DFT results

Crystal  Space group  System  experiment  Theory  Remark  Result
Ta₂Zr₃CN₄  I4/mmm  -  -  PBEsol  -  formation energy per atom -1.38 eV/atom
lanthanum copper oxyselenide  P4/nmm  under biaxial strain of +1% in the (001) plane  unstrained LaCuOSe (P4/nmm): a = 4.067, c = 8.797 Å (powder, X-ray diffraction)  PBEsol  -  length of lattice vector a 4.057 Å; unit-cell parameter c 8.538 Å; crystal density 7.029 g/cm³; nearest-neighbor distance averaged over all atoms 2.426 Å; smallest first-neighbour distance of selenium 2.488 Å; longest Se–X distance (X = first-shell neighbor) 2.488 Å
aluminum phosphate  I4̄  uniaxial ε_[110] = +2.4%, ε⊥ = 0  -  GLLB-SC  -  electron band mass 0.61 mₑ
CsLaZr₂O₆  Amm2  -  -  r2SCAN  -  lowest zone-center optical phonon frequency (negative if imaginary) -32.41 1/cm
ScGaO₃  R32  constrained to the ScAlO₃ lattice  -  LDA  -  electron band mass 0.49 mₑ
hafnium diselenide  -  2D sheet  -  WC  -  electron band mass 0.32 mₑ
Cr₂AlBi  P2₁  under biaxial strain of +3% in the (001) plane  -  LDA  -  longest Bi–X distance (X = first-shell neighbor) 3.289 Å; out-of-plane strain ε⊥ for the (001) orientation -3.221 %
ordered Cd₀.₅Zn₀.₅Se  P3m1  -  -  GLLB-SC  -  electron band mass 0.11 mₑ
Fe₂PtNi  Cmmm  ε_[001] = -1%, uniaxial  -  PBE  -  theoretical bandgap 0.00 eV
gallium phosphide  P6₃/mmc  -  GaP (F-43m): volume 20.24 Å³/atom (diffraction)  GFN1-xTB (tight binding)  -  cell volume per atom 18.9 Å³ per atom
CaZnRh₄O₈  F4̄3m  -  -  PBE  -  cell volume per atom 12.1 Å³ per atom
Li3PbGaTe4  P-43m  -  -  PET-OMAD-S (machine-learned potential)  without LO-TO splitting  highest Γ-point phonon frequency 318 1/cm
2H delafossite copper indium oxide  -  -  CuInO2 (3-layer polytype, R-3m): highest zone-centre phonon 678 cm⁻¹ (powder, Raman)  PBE  without LO-TO splitting  highest Γ-point phonon frequency 673 1/cm
fluorite-type SnO2  Fm-3m  -  SnO2 (rutile, P42/mnm): band gap 3.8 eV (powder, UV-vis-NIR diffuse reflectance)  HSE06  -  theoretical smallest direct gap 3.089 eV
beta-tin monosulfide  Cmcm  uniaxial ε_[001] = +2.4%, ε⊥ = 0  unstrained SnS (orthorhombic, Pnma): electron mass 0.45 m_e (density-of-states)  mBJ  -  electron band mass 0.24 mₑ
Nb₃W₃Co₆Ag  Cm  -  -  r2SCAN  -  D(E) averaged from about 0.4 eV below to about 0.4 eV above EF 1.013 states/eV per atom